Q: What does DFT (PBE) give for P substituting for O (3-fold site) in SrCuO2 (space group Cmcm) (25% P)?
A: The lattice constant a is 3.611 Å, the lattice constant b is 19.79 Å, the lattice constant c is 3.748 Å, the mean distance from the doped site to its 3 nearest neighbours is 2.211 Å and the change in volume per atom is 13.10 %.

Task: estimate the PBE+D3(BJ) result for W3MoTe8 (space group Pm).
Answer: lattice constant a 6.274 Å, lattice constant b 3.483 Å and lattice constant c 13.55 Å

Q: What does DFT (r2SCAN) give for a vanadium-on-tantalum substitution in TaSiC2 (space group P3m1) (1 in 9)?
A: The lattice constant a is 3.199 Å, the lattice constant c is 5.493 Å, the mean distance from the doped site to its 4 nearest neighbours is 1.992 Å and the change in volume per atom is -1.243 %.

Q: What does DFT (r2SCAN) give for a magnesium-on-aluminum substitution (MgAl) (site 2 of 2) in rhombohedral tetraaluminium tricarbide (1 in 16)?
A: The lattice constant a is 3.340 Å, the lattice constant c is 25.17 Å, the mean distance from the doped site to its 4 nearest neighbours is 2.224 Å and the change in volume per atom is 1.329 %.

Q: What does DFT (PBE) give for a zinc substitutional (ZnIn) in fcc indium metal (1 in 27)?
A: The lattice constant a is 4.763 Å, the mean distance from the doped site to its 12 nearest neighbours is 3.309 Å and the change in volume per atom is -1.190 %.

Q: What does DFT (PBEsol) give for a gallium-on-aluminum substitution (GaAl) (14-fold site) in PtNi2Al3 (space group Cmmm) (8.33% Ga)?
A: The lattice constant a is 4.126 Å, the lattice constant b is 12.33 Å, the lattice constant c is 2.989 Å, the mean distance from the doped site to its 14 nearest neighbours is 2.717 Å and the change in volume per atom is 0.074 %.

Q: What does DFT (PBE) give for Ga3SbAs2 (space group P3m1)?
A: The lattice constant a is 4.188 Å and the lattice constant c is 10.26 Å.

When TiFeO3 (R-3) is measured, a = 5.083, c = 14.04 Å (ilmenite).
Q: What does DFT (PBEsol) give for ilmenite TiFeO3 (space group R-3)?
A: The lattice constant a is 5.019 Å and the lattice constant c is 13.86 Å.

Q: What does DFT (r2SCAN) give for ZrNb3C4 (space group R-3m)?
A: The lattice constant a is 3.205 Å and the lattice constant c is 31.44 Å.

Task: estimate the r2SCAN+rVV10 result for a bromine-on-tellurium substitution (BrTe) (next to 3 Ge and 3 In) in GeIn2Te4 (space group R3m) (25% Br).
Answer: lattice constant a 4.198 Å, lattice constant c 42.45 Å, mean distance from the doped site to its 6 nearest neighbours 3.241 Å and change in volume per atom 3.134 %

Task: estimate the DFT (PBEsol) result for In2GaTe2Se (space group P3m1).
Answer: lattice constant a 4.198 Å and lattice constant c 10.27 Å

Task: estimate the r2SCAN+D3(BJ) result for a lead-on-antimony substitution (PbSb) (next to 3 Se and 3 Te) in Sb2SeTe2 (space group R3m) (1 in 14).
Answer: lattice constant a 4.199 Å, lattice constant c 30.16 Å, mean distance from the doped site to its 6 nearest neighbours 3.130 Å and change in volume per atom 0.370 %

Q: What does DFT (PBEsol) give for PdCu2O4 (space group C2/c)?
A: The lattice constant a is 7.540 Å, the lattice constant b is 10.10 Å and the lattice constant c is 5.332 Å.

Experiment gives GeO2 (P3221) a = 4.987, c = 5.652 Å (alpha-quartz type, 300 K, diffraction) and a density of 4.228 g/cm³ (hexagonal, α-quartz type).
Task: estimate the DFT (PBE) result for α-quartz GeO2 (space group P3221).
Answer: lattice constant a 5.088 Å, lattice constant c 5.766 Å, density 4.031 g/cm³, mean distance to the nearest neighbour 1.766 Å and mean distance from Ge to its 4 nearest neighbours 1.768 Å

Task: estimate the DFT (PBEsol) result for In4Al2As3Sb3 (space group P3m1).
Answer: lattice constant a 4.377 Å and lattice constant c 21.41 Å

In experiments on NaH (Fm-3m), a = 4.88 Å (rock salt, X-ray diffraction).
Q: What does DFT (r2SCAN) give for B1 sodium hydride?
A: The lattice constant a is 4.786 Å.